Rh$_5$Ti$_3$ (space group Pbam) was studied in r²SCAN, from the Fermi surface, where its mean plasma frequency equals 3.06 eV. Experiment gives NOTa (P21/c) a highest zone-centre phonon of 835 cm⁻¹ (powder, Raman at ambient conditions). Within DFT (r2SCAN), baddeleyite-type NOTa (remark: without LO-TO splitting) is found to have a highest zone-center phonon of 845 cm-1. GaNaS$_2$ (space group I4/mcm) was studied in DFT (r2SCAN), where its static dielectric constant equals 12.0. Br4Cs2KRb (space group R-3m) was studied in r²SCAN+rVV10, where its formation energy equals -1.99 eV/atom. Within DFT (r2SCAN), CaAl2Ge2 (space group P-3m1) is found to have a density of 3.69 g/cm³, an energy above competing phases of -136 meV/atom, a cohesive energy of 3.89 eV/atom and a states at Fermi level of 0.05 per eV per atom. Within r²SCAN+rVV10, TlDyP2Se6 (space group P21) is found to have a static dielectric constant of 12.5. Within DFT (r2SCAN), B$_2$Ir$_2$Zr (space group P3$_1$) is found to have a density of 13.60 g/cm³ and a cohesive energy of 7.20 eV/atom. B$_2$C$_2$Tm (space group I4/mcm) was studied in DFT (r2SCAN), where its formation energy equals -0.52 eV/atom. Br$_3$Li$_5$O (space group P4/mmm) was studied in DFT (r2SCAN) (remark: without LO-TO splitting), where its highest zone-center phonon equals 541 cm-1. Within DFT (r2SCAN), Pb2TeO5 (space group C2/c) is found to have a formation energy of -1.25 eV/atom. Ga$_3$P$_3$S$_{10}$Se$_2$ (space group P1) was studied in r²SCAN+rVV10, where its electron effective mass equals 0.91 m_e. Br$_2$InTl (space group Pmmn) was studied in optB86b-vdW, where its formation energy equals -0.77 eV/atom. Within DFT (r2SCAN), BGaP$_2$ (space group R3m) is found to have a density of 3.73 g/cm³, an energy above competing phases of 275 meV/atom and a cohesive energy of 4.18 eV/atom. Cl$_3$InPb (space group R3c) was studied in DFT (r2SCAN), where its density-of-states mass of the electrons equals 4.576 mₑ, its electron mass in the lightest direction equals 1.276 mₑ, its electron mass in the heaviest direction equals 1.317 mₑ, its electrons' distance to the next band at their edge equals 0.23 eV, its density-of-states mass of the holes equals 2.927 mₑ and its hole mass in the lightest direction equals 1.225 mₑ. AlF$_4$O$_2$Re (space group P4/mmm) (element: Re) was studied in r²SCAN+U+V, where its mean U by linear response in r2SCAN equals 6.49 eV and its mean V to the ligands by linear response in r2SCAN equals 2.51 eV. Al$_3$ClGe$_3$Li$_4$O$_{12}$ sodalite was studied in DFT (r2SCAN), where its largest coupling of a longitudinal thickness vibration equals 1.1 %, its largest longitudinal piezoelectric strain coefficient equals 2.9 pC/N, its largest longitudinal piezoelectric stress coefficient equals 0.24 C/m², its largest transverse coefficient e31,f of a clamped film equals 0.21 C/m², its largest longitudinal piezoelectric voltage coefficient equals 60.5 mV m/N and its largest harvesting figure e31,f²/ε equals 0.9 GPa. Within DFT (r2SCAN), Mg2RhB6 (space group C2/m) is found to have a calculated band gap of 0.00 eV. Within DFT (r2SCAN), BaCaPt (space group Pnma) is found to have a formation energy of -0.73 eV/atom. CN$_2$O$_2$Y$_2$ (space group P6$_3$/mmc) was studied in DFT (r2SCAN), where its formation energy equals -2.40 eV/atom. Within DFT (r2SCAN), BiClSe (space group Pnma) is found to have an electronic permittivity of 8.02. rock salt SeTh was studied in r²SCAN+rVV10, where its ratio of the second-greatest to the greatest of the three principal plasma energies equals 1. Ga$_3$Mo (space group I4/mmm) was studied in DFT (r2SCAN), where its formation energy equals -0.08 eV/atom. LaAlPb (space group I41md) was studied in DFT (r2SCAN), where its formation energy equals -0.51 eV/atom. Within r²SCAN+rVV10, RbKO (space group P-62m) is found to have a calculated band gap of 2.63 eV. I$_2$NbSe$_2$ (space group C2/m) was studied in hybrid DFT (HSE06), where its calculated band gap equals 1.67 eV. Within DFT (r2SCAN), Ga$_2$IrTh$_3$Zn$_3$ (space group P$\bar{6}$2m) is found to have a magnetic moment of 0.00 μB/atom. Within HSE06+D3, NaSbZn (space group Pnma) is found to have a magnetic moment of 0.00 μB/atom. Within DFT (r2SCAN), Ca$_4$MgN$_6$Si$_2$ (space group C2/m) is found to have a magnetic moment of 0.00 μB/atom. Within the Bethe-Salpeter equation (on r²SCAN's bands), CeLiNSe (space group P4/nmm) is found to have a binding energy of the lowest singlet exciton by the Bethe-Salpeter equation of 0.156 eV, a height of the first bright exciton above the lowest singlet of 0.000 meV, a total oscillator strength of the first bright exciton of 0.61 per nm³ and a best-polarised oscillator strength of the first bright exciton of 0.9 per nm³. Within DFT (r2SCAN), BaMo$_2$N$_4$ (space group P$\bar{6}$2c) is found to have a volume of 17.9 Å³/atom. When C6F6Na4O12Sn4 (P-1) is measured, the volume is 13.95 Å³/atom (293 K, diffraction). C$_6$F$_6$Na$_4$O$_{12}$Sn$_4$ (space group P$\bar{1}$) was studied in DFT (r2SCAN), where its volume equals 13.8 Å³/atom. Within DFT (r2SCAN), As$_2$FeRbZn (space group I$\bar{4}$m2) is found to have a formation energy of -0.43 eV/atom.